ScTaB4 [P6/mmm] by DFT (r2SCAN) -> G 249 GPa, Young's modulus 562 GPa
BaCaSn [P-62m] by DFT-PBE -> calculated electronic band gap 0.00 eV
K2AgAsSe4 [Fddd] by DFT-PBE -> volume per atom 31.7 Å³ per atom
Y2RuZn3 [P63/mmc] by DFT (r2SCAN) -> E_f -0.41 eV/atom
BaSi(BO3)2 [R-3] by DFT (r2SCAN) -> theoretical density 4.26 g/cc, energy relative to competing phases 102 meV atom⁻¹, cohesive energy (E_coh) 6.49 eV/atom
CoNi3Pd4 [P4/mmm] by DFT (r2SCAN) -> theoretical density 10.60 g/cc, cohesive energy (E_coh) 4.34 eV/atom
PbAuI3 [C2/m] by hybrid DFT (HSE06) -> calculated minimum direct band gap 2.49 eV
NpPtGa5 [P4/mmm] by DFT (r2SCAN) -> maximum local moment m_max 3.45 μB, Js 0.00 T, spin polarization ratio at the Fermi energy (absolute value) 0.0 %, ferromagnetic stabilization energy relative to the lowest competing magnetic order -50 meV per magnetic atom
Li2SrMg(PO4)2 [P-3] by DFT (r2SCAN) -> total magnetic moment per atom 0.00 Bohr magnetons per atom
CuPS [C2/c] by HSEsol -> calculated electronic band gap 1.41 eV
tetragonal tungstic oxide [P4/ncc] by DFT (r2SCAN) -> volume per atom 13.5 Å³ per atom [lab value: volume 13.74 Å³/atom (diffraction)]
YZr3N5 [Cm] by DFT (r2SCAN) -> E_f -1.80 eV/atom
Li3Fe5S8 [P-4] by r2SCAN+rVV10 -> E_f -0.82 eV/atom
boron monophosphide [P63/mmc] by DFT-PBE -> total magnetic moment per atom 0.00 Bohr magnetons per atom
Gd2Au2In [P4/mbm] by DFT (r2SCAN) -> volume per atom 24.0 Å³ per atom
CsAuS3 [P21/c] by r2SCAN+rVV10 -> calculated electronic band gap 1.76 eV
Fe4(OH)3Cl5 [P1] by DFT (r2SCAN) -> calculated minimum direct band gap 0.95 eV
eitelite Na2Mg(CO3)2 by DFT-PBE -> calculated minimum direct band gap 4.58 eV
Pb2GaNbO6 [Cm] by r2SCAN+rVV10 -> total magnetic moment per atom 0.00 Bohr magnetons per atom
monoclinic potassium trifluorochromate(II) by DFT-PBE -> volume per atom 15.3 Å³ per atom [lab value: volume 14.55 Å³/atom (diffraction)]
BeThF6 [Fm-3m] by hybrid DFT (HSE06) -> calculated minimum direct band gap 9.14 eV
ThTiSiO6 [Cm] by DFT (r2SCAN) -> E_f -3.41 eV/atom
LuSc3O6 [R3] by hybrid DFT (HSE06) -> calculated minimum direct band gap 6.30 eV, theoretical density 5.57 g/cc, energy relative to competing phases 48 meV atom⁻¹
zirconium(III) iodide [Pmmn] by r2SCAN+rVV10 -> theoretical density 5.11 g/cc, energy relative to competing phases -58 meV atom⁻¹, cohesive energy (E_coh) 3.70 eV/atom [lab value: ZrI3 (hexagonal, P63/mcm): density 5.18 g/cm³]
YNi2B3 [I4/mmm] by DFT (r2SCAN) -> bulk modulus K 176 GPa
lacunar spinel GaTa4Se8 by DFT-PBE -> E_f -0.75 eV/atom
La2FeVO6 [P-1] by r2SCAN+U (remark: the magnetic order is undecided) -> maximum local moment m_max 3.43 μB, Js 0.00 T, ferromagnetic stabilization energy relative to the lowest competing magnetic order -13 meV per magnetic atom
Lu2HgSe4 [Fd-3m] by r2SCAN+rVV10 -> theoretical density 7.52 g/cc, cohesive energy (E_coh) 4.52 eV/atom
Ti4Ni3Al5 [Amm2] by DFT-PBE -> maximum local moment m_max 0.58 μB, Js 0.22 T, spin polarization ratio at the Fermi energy (absolute value) 12 %, ferromagnetic stabilization energy relative to the lowest competing magnetic order 4 meV per magnetic atom
SrRuOsO6 [P312] by DFT (r2SCAN) -> volume per atom 13.9 Å³ per atom
Cs3Cr2H3F6 [R3m] by r2SCAN+rVV10 -> theoretical density 4.12 g/cc, energy relative to competing phases 42 meV atom⁻¹, cohesive energy (E_coh) 3.81 eV/atom
Ba2PCl [R-3m] by r2SCAN+rVV10 -> theoretical density 4.07 g/cc, energy relative to competing phases -36 meV atom⁻¹, cohesive energy (E_coh) 4.32 eV/atom [lab value: density 4.01 g/cm³ (anti-α-NaFeO2 type)]